Simulation summary

At the SevenNet-l3i5 (machine-learned potential) level, KLaHf2O6 (Pmm2) shows a Voigt–Reuss–Hill shear modulus of 75.84 GPa, a Young's modulus E in the Hill approximation of 193.9 GPa, a Hill-averaged Poisson ratio of 0.279, a longitudinal sound speed in the polycrystalline material of 5.776 km/s, an isotropic aggregate V_S of 3.200 km/s and a Debye characteristic temperature from elastic data of 438.8 K.
According to rev-vdW-DF2, MgZnSSe (R3m) has a computed VBM–CBM gap of 1.8 eV.
At the PET-OMAD-S (machine-learned potential) level, Ta3Si5 (P4/mmm) shows an enthalpy of formation of 0.0 eV atom⁻¹.
At the r2SCAN meta-GGA level, Zr2CS MAX phase (P63/mmc) (+2.4% biaxial strain in the (11-20) plane) shows a D(E) averaged from about 0.2 eV below to about 0.2 eV above E_F of 0.201 states/eV per atom, a strain energy E_s of 19.62 meV per atom and an average in-plane stress (σ_xx + σ_yy)/2 (tensile > 0) of 8.187 GPa.
At the GW (G0W0@LDA) level, Al3P2As (P3m1) ((10-10)-plane biaxial strain: +2.25%) shows a computed VBM–CBM gap of 1.6 eV.
At the PET-OMat-S (machine-learned potential) level, Ba2ZrTiO6 (P4/mmm) (under 2 GPa) shows a cell volume per atom of 14 A^3/atom.
According to DFT (PBE), Ba2CaTeO6 (I4/m) has a computed VBM–CBM gap of 3.1 eV.
According to PET-MAD-S 1.6 (machine-learned potential), Li4BN2Cl (P4/mmm) has a softest optical mode frequency at q = 0 (negative if unstable) of 167.4 cm-1.
According to DFT (PBE), LiAuTa2O6 (R3) has a density of 9.241 g/cm3, an average nearest-neighbor distance ⟨d_NN⟩ of 2.008 Å, a lattice parameter a of 5.395 Å, a c-axis lattice parameter of 14.15 Å and a mean Au-site bond distance (CN = 3) of 2.310 Å.
According to GLLB-SC, titanium(IV) oxide (Fd-3m) has an average electron effective mass of 1.15 m_e. In experiments on TiO2 (anatase, I41/amd), the electron mass is 1 m_e (single crystal).
According to DFT (PBEsol), CdSbS2Br (C2/m) (uniaxial strain ε = +1.5% along [100]) has a total (electronic + ionic) dielectric constant of 43.
At the SevenNet-l3i5 (machine-learned potential) level, Pb2ZrSnO6 (P4mm) (remark: without LO-TO splitting) shows a highest phonon wavenumber at q = 0 (without LO–TO splitting) of 670 cm-1.
At the HSE06@PBE level, In6P5As (C222) shows a computed VBM–CBM gap of 1.2 eV.
According to DFT (PBE), RbZn2BO3F2 (R32) (remark: doubtful: it relaxed to a cell whose proportions differ from the given one's by over 8%) has a cell volume per atom of 18 A^3/atom.
At the GFN1-xTB (tight binding) level, NbW2Mo3S6Se6 (P-62m) (+1.5% uniaxial strain along [0001]) shows a cell volume per atom of 18 A^3/atom.
At the DFT (PBE) level, MnP-type platinum monosilicide shows a density of 12.05 g/cm3, an average nearest-neighbor distance ⟨d_NN⟩ of 2.437 Å, a lattice parameter a of 5.658 Å, a cell length b of 3.636 Å, a c-axis lattice parameter of 5.978 Å and a mean Pt-site bond distance (CN = 6) of 2.543 Å. In experiments on it, the density is 12.394 g/cm³ (MnP type, X-ray density) and a = 5.61, b = 3.6, c = 5.95 Å (powder, X-ray diffraction, on the paper's own axes).
According to r2SCAN meta-GGA, CdAu3 (Pm-3m) has a cell volume per atom of 18 A^3/atom. When CdAu3 (P4/mmm) is measured, the volume is 17.46 Å³/atom (diffraction).
According to DFT-LDA, VSeTe (P-6m2) (P-6m2 order with 5% unlike pairs) has an enthalpy of formation of -0.5 eV atom⁻¹.
According to DFT (PBEsol), nickel (under 6 GPa) has a D(E) averaged from about 0.2 eV below to about 0.2 eV above E_F of 1.583 states/eV per atom, a Fermi velocity averaged over the Fermi surface of 2.987 10⁵ m/s, an electron spin polarization in an energy window around E_F of -79.12 %, a maximum site-projected spin moment of 0.655 Bohr magnetons, an orientationally averaged unscreened plasma frequency of 7.486 eV and a product of resistivity and electron mean free path, averaged over directions of 3.795 10⁻¹⁶ Ω m². Experimentally, Ni (Fm-3m) has a product of resistivity and mean free path of 18.3 10⁻¹⁶ Ω m² (film, 295 K, by Fuchs' model, Fuchs-Sondheimer fit of resistivity against thickness). Experimentally, Ni (Fm-3m) at ambient pressure has an ordered moment of 0.62 μB (for Ni, neutron scattering) and a plasma energy of 4.88 eV (Drude fit by eye to infrared optical constants).
According to rSCAN, Cs3RbCl4 (P4/mmm) has a computed VBM–CBM gap of 5.5 eV.
At the GFN1-xTB (tight binding) level, InGaP2 (P3m1) ((0001)-plane biaxial strain: +1.6%) (remark: without LO-TO splitting) shows a highest phonon wavenumber at q = 0 (without LO–TO splitting) of 333 cm-1. Experiment gives unstrained InGaP2 (alloy, F-43m) a highest zone-centre phonon of 372 cm⁻¹ (infrared transmission).
According to DFT (PBEsol), Nb3V3C4 (P4mm) (under 2.5 GPa) has a cell volume per atom of 11 A^3/atom.
According to RPBE, Ca2SbF (P4/mmm) has an incompressibility of 46 GPa.
According to DFT (PBEsol), FeCo2NiB4 (Pm) (under uniaxial strain of +2% in the [010] direction, other dimensions fixed) has an average nearest-neighbor distance ⟨d_NN⟩ of 1.959 Å, a smallest first-neighbour distance of cobalt of 2.032 Å and a maximum distance from Co to its first-shell neighbors of 2.166 Å.
According to DFT-LDA, MgCdZnSe3 (P3m1) has an enthalpy of formation of -0.8 eV atom⁻¹.
At the LDA+U level, Cd3Sn2MgO6 (P4mm) shows a computed VBM–CBM gap of 0.0 eV.
At the DFT-LDA level, Ge3N4 (P31c) (+1% biaxial strain in the (0001) plane) shows a strain perpendicular to the (0001) plane of -0.653 %.
At the rigid-ion Morse (force field) level, barium metatitanate (C222_1) (+2.4% equibiaxial strain in (001), other strain components zero) (remark: doubtful) shows a strain energy E_s of 15.55 meV per atom and an average in-plane stress (σ_xx + σ_yy)/2 (tensile > 0) of 7.364 GPa.
At the rSCAN level, Ni2Pt2GeSi3 (Pm) (on the lattice of Ir2Pt2GeSi3) shows a computed VBM–CBM gap of 0.0 eV.
According to EAM (force field), TaMoCo4Ni2 (Amm2) ((010)-plane biaxial strain: -0.8%) has a cell volume per atom of 12 A^3/atom.
At the DFT (PBEsol) level, HfTiSe4 (Pc) shows a softest optical mode frequency at q = 0 (negative if unstable) of 61.98 cm-1.
At the HSE06 hybrid DFT level, cubic SrTiO3 (Pm-3m) (-4.5% biaxial strain in the (001) plane) shows a computed VBM–CBM gap of 3.2 eV. Experiment gives unstrained SrTiO3 (Pm-3m) a band gap of 3.2 eV (bulk).